LaYRh4Sn2 (space group P-6m2) was studied in DFT-r2SCAN, where its calculated electronic band gap equals 0.00 eV.
double perovskite Ba2ScSbO6 was studied in GW (G0W0 from r²SCAN), where its calculated electronic band gap equals 6.07 eV. As measured, it has a band gap of 4.2 eV (powder, diffuse reflectance).
C2H8Ag2ClN5O3S2 (space group P-1) was studied in DFT-HSE06, where its calculated electronic band gap equals 3.73 eV.
Within DFT-HSE06, Ba2Ag2TeSeF2 (space group P4mm) is found to have a calculated electronic band gap of 2.23 eV.
Within DFT-HSE06, Rb7O2BrCl2 (space group Imm2) is found to have a calculated electronic band gap of 2.03 eV.
Within DFT-HSE06, Na2CrV2Se6 (space group C2/m) is found to have a calculated electronic band gap of 0.00 eV.
Within DFT-HSE06, C10H16BrCuN4Se2 (space group C2/c) is found to have a calculated electronic band gap of 4.21 eV.
SmMoO4F (space group P21/c) was studied in DFT-HSE06 (remark: 4f levels left out), where its calculated electronic band gap equals 5.33 eV.
Within DFT-HSE06, CsCm2Br6 (space group P-31m) is found to have a calculated electronic band gap of 0.69 eV.
Zr3Ni4As4 (space group Pm) was studied in DFT-HSE06, where its calculated electronic band gap equals 0.00 eV.
Within r²SCAN+rVV10, C16H14N2O3S (space group P-1) is found to have a calculated electronic band gap of 2.79 eV.
Within DFT-HSE06, CsCm2Ti2NbO10 (space group Cm) is found to have a calculated electronic band gap of 3.13 eV.